First-principles data

[PET-MAD-S 1.6 (machine-learned potential)] NiCu8Sb3 (I-4m2), +0.5% uniaxial strain along [001]: average volume per atom = 14 Å3/atom
[GGA-PBE] Ni3Ge3Si4 (Im-3m): average volume per atom = 14 Å3/atom
[r2SCAN meta-GGA] Al2NP (P3m1), at 15 GPa: average volume per atom = 14 Å3/atom
[PET-OMat-S (machine-learned potential)] CrBrCl (No. 129): average volume per atom = 23 Å3/atom
[DFT-LDA] Pd₂Ge (No. 194): average volume per atom = 14 Å3/atom
[r2SCAN meta-GGA] ordered In₀.₅Ga₀.₂₅Al₀.₂₅N (No. 156): average volume per atom = 13 Å3/atom
[PBE+U] Gd₂EuS₄ (No. 122): average volume per atom = 22 Å3/atom
[r2SCAN meta-GGA] AgPtTa₃W₃ (No. 47): average volume per atom = 17 Å3/atom
[GGA-PBE] cubic KCdF3 (Pm-3m): average volume per atom = 18 Å3/atom; vs observed: KCdF3 (Pnma): volume 16.13 Å³/atom (diffraction)
[GGA-PBE] NbInBa₄O₈ (No. 12), biaxially strained by +1% in the (100) plane: average volume per atom = 17 Å3/atom
[GGA-PBE] smithsonite (ZnCO3) (R-3c), -1.5% biaxial strain in the (10-10) plane: average volume per atom = 10 Å3/atom; vs observed: unstrained ZnCO3 (R-3c): volume 9.39 Å³/atom (diffraction)
[GGA-PBE] ordered In₀.₄Ga₀.₆As (No. 160): average volume per atom = 26 Å3/atom